First-principles data

Calculations on Ti4Fe (space group I4/m, tetragonal) with r2SCAN meta-GGA yield an a of 7.150 Å, a c of 3.001 Å, a theoretical density of 5.355 g/cm³ and an average distance from each atom to its closest neighbor of 2.551 Å.
With DFT (PBEsol), we obtain for MgSnCl6 (space group P312, trigonal) an a of 6.106 Å, a c of 5.660 Å, a theoretical density of 3.232 g/cm³ and an average distance from each atom to its closest neighbor of 2.468 Å.
Calculations on Ti3MoN4 (space group R-3m, rhombohedral) with r2SCAN meta-GGA yield an a of 2.994 Å, a c of 29.84 Å, a theoretical density of 6.354 g/cm³, an average distance from each atom to its closest neighbor of 2.116 Å, a smallest first-neighbour distance of titanium of 2.098 Å and a distance from Ti to its farthest first-shell neighbor of 2.125 Å.
Calculations on PbMn2Cl6 (space group P-31m, trigonal) (+2% [0001] uniaxial strain) with DFT (PBEsol) yield an a of 6.408 Å, a c of 6.301 Å, a theoretical density of 3.926 g/cm³, an average distance from each atom to its closest neighbor of 2.539 Å, a smallest first-neighbour distance of manganese of 2.494 Å and a distance from Mn to its farthest first-shell neighbor of 2.494 Å.
Calculations on FeO2I (space group C2/m, monoclinic) with r2SCAN meta-GGA yield an a of 5.962 Å, a lattice parameter b of 3.191 Å, a c of 6.709 Å, a theoretical density of 6.210 g/cm³, an average distance from each atom to its closest neighbor of 2.089 Å and a ∠(a, c) of the conventional cell of 115.9 deg.
Calculations on C6H6N2O4S (space group Cc, monoclinic) (under an applied pressure of 3 GPa) with HSE06+D3 yield an a of 7.156 Å, a lattice parameter b of 13.92 Å, a c of 6.837 Å, a theoretical density of 1.975 g/cm³, an average distance from each atom to its closest neighbor of 1.178 Å and a smallest first-neighbour distance of carbon of 1.077 Å.
With r2SCAN meta-GGA, we obtain for MgTiAg4 (space group Cmmm, orthorhombic) (-0.75% [100] uniaxial strain) an a of 4.770 Å, a lattice parameter b of 8.887 Å, a c of 4.823 Å, a theoretical density of 8.181 g/cm³, an average distance from each atom to its closest neighbor of 2.796 Å and a smallest first-neighbour distance of silver of 2.790 Å.
With r2SCAN+D3(BJ), we obtain for Nb3TeI7 (space group P3m1) an a of 7.667 Å, a c of 6.947 Å, a theoretical density of 6.079 g/cm³, an average distance from each atom to its closest neighbor of 2.808 Å, a smallest first-neighbour distance of niobium of 2.707 Å and a distance from Nb to its farthest first-shell neighbor of 3.057 Å.
With r2SCAN meta-GGA, we obtain for La5YSb6 (space group C2/m, monoclinic) an a of 7.966 Å, a lattice parameter b of 13.80 Å, a c of 7.967 Å, a theoretical density of 6.091 g/cm³, an average distance from each atom to its closest neighbor of 3.215 Å and a ∠(a, c) of the conventional cell of 109.5 deg.
With r2SCAN meta-GGA, we obtain for Sc3CuO (space group P4/mbm, tetragonal) an a of 6.050 Å, a c of 4.420 Å, a theoretical density of 4.402 g/cm³ and an average distance from each atom to its closest neighbor of 2.310 Å.
With r2SCAN meta-GGA, we obtain for ZrSeS (space group P-4m2, tetragonal) an a of 7.550 Å, a c of 10.63 Å, a theoretical density of 4.432 g/cm³, an average distance from each atom to its closest neighbor of 2.601 Å, a smallest first-neighbour distance of zirconium of 2.549 Å and a distance from Zr to its farthest first-shell neighbor of 2.726 Å.
Calculations on C4H4O2 (space group P2_1, monoclinic) (under an applied pressure of 1 GPa) with HSE06+D3 yield an a of 3.695 Å, a lattice parameter b of 6.926 Å, a c of 7.552 Å, a theoretical density of 1.477 g/cm³, an average distance from each atom to its closest neighbor of 1.124 Å and a smallest first-neighbour distance of oxygen of 1.011 Å. As measured, C4H4O2 (P21) has a = 7.887, b = 7.121, c = 3.937 Å (single crystal, single-crystal X-ray diffraction, on the paper's own axes).
With r2SCAN+rVV10, we obtain for SnGe6Se3Te4 (space group R3m, rhombohedral) (+1.5% isotropic strain within the (0001) plane) an a of 4.170 Å, a c of 73.08 Å, a theoretical density of 5.893 g/cm³, an average distance from each atom to its closest neighbor of 2.799 Å, a smallest first-neighbour distance of selenium of 2.706 Å and a distance from Se to its farthest first-shell neighbor of 3.105 Å.
Calculations on In3Ga3PAs5 (space group R3, rhombohedral) (-1% [0001] uniaxial strain) with r2SCAN meta-GGA yield an a of 7.157 Å, a c of 20.27 Å, a theoretical density of 5.314 g/cm³, an average distance from each atom to its closest neighbor of 2.488 Å, a smallest first-neighbour distance of phosphorus of 2.438 Å and a distance from P to its farthest first-shell neighbor of 2.565 Å.
Calculations on MgGaF5 (space group C2/c) with HSE06 hybrid DFT yield an a of 8.428 Å, a lattice parameter b of 6.001 Å, a c of 7.461 Å, a theoretical density of 3.735 g/cm³, an average distance from each atom to its closest neighbor of 1.874 Å and a ∠(a, c) of the conventional cell of 117.0 deg.
With DFT (PBEsol), we obtain for K2HgSnSe4 (space group I-42m, tetragonal) an a of 8.010 Å, a c of 6.971 Å, a theoretical density of 5.297 g/cm³ and an average distance from each atom to its closest neighbor of 2.783 Å. As measured, K2HgSnSe4 (I-42m) has a = 8.068, c = 6.95 Å (diffraction). As measured, K2HgSnSe4 (tetragonal) has a density of 5.237 g/cm³ (calculated from X-ray cell).
With DFT (PBEsol), we obtain for EuNi2Sb2 (space group I4/mmm) an a of 4.319 Å, a c of 10.62 Å, a theoretical density of 8.596 g/cm³ and an average distance from each atom to its closest neighbor of 2.656 Å.
Calculations on TaW3S5Te3 (space group P3m1, trigonal) with r2SCAN+D3(BJ) yield an a of 3.339 Å, a c of 25.94 Å, a theoretical density of 8.457 g/cm³, an average distance from each atom to its closest neighbor of 2.506 Å, a smallest first-neighbour distance of tantalum of 2.467 Å and a distance from Ta to its farthest first-shell neighbor of 2.474 Å.
Calculations on InAl7P2As6 (space group Pm) with HSE06 hybrid DFT yield an a of 6.952 Å, a lattice parameter b of 4.015 Å, a c of 13.30 Å, a theoretical density of 3.702 g/cm³, an average distance from each atom to its closest neighbor of 2.425 Å and a ∠(a, c) of the conventional cell of 99.97 deg.
With r2SCAN meta-GGA, we obtain for Cu2ZnSnS4 (copper zinc tin sulphide) (space group C2, monoclinic) an a of 7.653 Å, a lattice parameter b of 10.82 Å, a c of 5.412 Å, a theoretical density of 4.604 g/cm³ and an average distance from each atom to its closest neighbor of 2.322 Å. Experimentally, Cu2ZnSnS4 (kesterite, I-4) has a density of 4.6 g/cm³ (X-ray density from cell and atomic weights, approximate).
Calculations on In5Ga3P4As4 (space group Cm, monoclinic) (+0.5% isotropic strain within the (010) plane) with HSE06 hybrid DFT yield an a of 13.66 Å, a lattice parameter b of 8.176 Å, a c of 9.919 Å, a theoretical density of 4.988 g/cm³, an average distance from each atom to its closest neighbor of 2.477 Å and a smallest first-neighbour distance of gallium of 2.396 Å.
With r2SCAN meta-GGA, we obtain for MoP2 (molybdenum diphosphide) (space group Cmc2_1, orthorhombic) (+1.5% [100] uniaxial strain) an a of 3.210 Å, a lattice parameter b of 11.17 Å, a c of 4.981 Å, a theoretical density of 5.873 g/cm³, an average distance from each atom to its closest neighbor of 2.269 Å and a smallest first-neighbour distance of phosphorus of 2.159 Å. In experiments on MoP2 (Cmc21), a = 3.13, b = 11.12 Å (single crystal, single-crystal X-ray diffraction, on the paper's own axes).
Calculations on MgPtAu6 (space group I4/mmm, tetragonal) with r2SCAN meta-GGA yield an a of 4.058 Å, a c of 16.60 Å, a theoretical density of 17.02 g/cm³ and an average distance from each atom to its closest neighbor of 2.853 Å.
With r2SCAN meta-GGA, we obtain for WMoRu5Ir (space group Amm2) an a of 4.340 Å, a lattice parameter b of 5.474 Å, a c of 9.472 Å, a theoretical density of 14.43 g/cm³ and an average distance from each atom to its closest neighbor of 2.677 Å.